Calculated properties

| Formula | Symmetry | Case | Method | Remark | Result | experimental value |
|---|---|---|---|---|---|---|
| TlSe-type InGaSe2 | - | biaxially strained by +3.6% in the (001) plane | DFT (r2SCAN) | - | E_strained − E_unstrained 11.16 meV/atom; half-trace of the in-plane stress tensor (compression negative) 1.776 GPa | - |
| LaCoO3 | Imma, #74 | P = 6 GPa | PET-OMat-S (machine-learned potential) | - | volume per atom 11 Å^3/atom | LaCoO3 (Pm-3m) at ambient pressure: volume = 11.15 Å³/atom (diffraction) |
| Li2PtF6 | Fm-3m, #225 | - | OFR2 | - | calculated E_gap 2.5 eV | - |
| Sr8Sn3GeP8 | P1, #1 | - | PET-OMat-S (machine-learned potential) | - | E_form -0.8 eV per atom | - |
| Fe5Pt4Ni | P4/mmm, #123 | -0.75% uniaxial deformation along [001] | hybrid DFT (HSE06) | - | net spin moment 1.9 μB/atom | - |
| CoCr2SnO6 | R3, #146 | - | BEEF-vdW | - | conduction-band effective mass 6.93 m₀ | - |
| BaSrPbF6 | Imm2, #44 | +1% uniaxial deformation along [100] | hybrid DFT (HSE06) | - | calculated lowest direct band-gap energy E_dir 6.778 eV; E_strained − E_unstrained 0.306 meV/atom; uniaxial tensile stress (negative in compression) 0.732 GPa | - |
| Sc4AsTe3 | Cmmm, #65 | - | DFT (r2SCAN) | - | calculated E_gap 0.0 eV | - |
| Zr4CrCN4 | I4mm, #107 | - | DFT (PBEsol) | doubtful | N(E) within ~0.2 eV of EF 0.307 states/eV per atom; largest local magnetic moment (spin contribution) 2.753 μ_B | - |
| C9H4ClN3S2 | P21/c | - | rVV10 | - | B0 14 GPa | - |
| Ca2SeF2 | P-3m1 | on the lattice of Ca2SF2 | DFT (r2SCAN) | - | B0 86 GPa | - |
| Cd5S2SeTe2 | Cm, #8 | - | DFT (r2SCAN) | - | conduction-band effective mass 0.11 m₀ | - |
| Y2NiPdAs2 | Pmc2_1, #26 | - | DFT (PBEsol) | - | N(E) within ~0.4 eV of EF 0.381 states/eV per atom | - |
| HfTi3WC5 | R3m, #160 | - | PET-OMat-S (machine-learned potential) | - | B0 264 GPa | - |
| FeO | I4/mmm, #139 | - | DFT (r2SCAN) | not the ground state | N(E) within ~0.4 eV of EF 1.138 states/eV per atom; VRH shear modulus G 69.12 GPa; VRH-averaged elastic modulus E 184.7 GPa; largest local magnetic moment (spin contribution) 3.649 μ_B; Poisson's ratio (Voigt–Reuss–Hill average) 0.336; polycrystalline longitudinal elastic wave velocity vl 6.829 km/s | FeO (Fm-3m): ordered moment = 4.03 μB (for Fe, for the composition Fe₀.₉₉O, at 8 K, by neutron diffraction, on a powder); FeO (rock salt, Fm-3m): longitudinal speed of sound = 6.35 km/s (polycrystal); FeO (wüstite, Fm-3m): shear modulus = 47 GPa (298 K, polycrystalline average) |
| Cr2Co2C | R-3m, #166 | - | vdW-DF2 | - | E_form 0.1 eV per atom | - |
| Co9AgCu2 | P-1, #2 | P-1 ordering, 67% unlike pairs | DFT (r2SCAN) | doubtful: it includes the strain energy of another functional's geometry | configurational energy (C2/m ordering taken as zero) 2.399 meV/atom | - |
| AgSO3 | P2_1/m, #11 | - | SevenNet-0 (machine-learned potential) | doubtful: it relaxed to a cell whose proportions differ from the given one's by over 8% | volume per atom 13 Å^3/atom | - |
| MnFe2Ga | P4/mmm, #123 | - | DFT (PBEsol) | - | net spin moment 1.5 μB/atom | - |
| RaO | P6_3/mmc, #194 | - | GAM | - | VRH shear modulus G 21.63 GPa; VRH-averaged elastic modulus E 57.48 GPa; energy relative to the rock-salt phase 35.38 meV/atom; Poisson's ratio (Voigt–Reuss–Hill average) 0.329; polycrystalline longitudinal elastic wave velocity vl 3.188 km/s | - |
| LaY4 | I4/m, #87 | - | PET-OMat-S (machine-learned potential) | - | lowest zone-center optical phonon frequency (negative if imaginary) 66.44 cm-1 | - |
| Sc4CuO7 | C2/m, #12 | - | DFT (PBEsol) | without LO-TO splitting | highest Γ-point phonon frequency 751 cm-1 | - |
| Na4Y2ScInS8 | C2/m, #12 | - | DFT (LDA) | - | calculated lowest direct band-gap energy E_dir 0.959 eV | - |
| Rh3Co4Pt | Pmm2, #25 | - | DFT (r2SCAN) | - | volumetric mass density 12.02 g/cc; mean nearest-neighbor separation 2.571 Å; length of lattice vector a 2.664 Å; b-axis lattice constant 4.229 Å; length of lattice vector c 9.068 Å; mean distance between the platinum site and the 12 closest atoms 2.664 Å | - |